Simulation summary

wurtzite gallium phosphide, pressure: 6 GPa by HSE06 → atomic volume 19.1 A^3/atom [lab value: GaP (F-43m) at ambient pressure: volume = 20.24 Å³/atom (diffraction)]
Be-Ti-Ir-Ga compound BeTiIrGa (F-43m, cubic) by PBEsol → atomic volume 13.1 A^3/atom
Os-Rh-Pt-Ni compound OsRhPtNi (Pmmm, orthorhombic), (010) in-plane biaxial strain of +1.2% by PBEsol → atomic volume 13.4 A^3/atom
Zr<sub>2</sub>CoGe<sub>2</sub> (zirconium cobalt germanide) (C2/m, monoclinic), pressure: 15 GPa by PBEsol → atomic volume 15.2 A^3/atom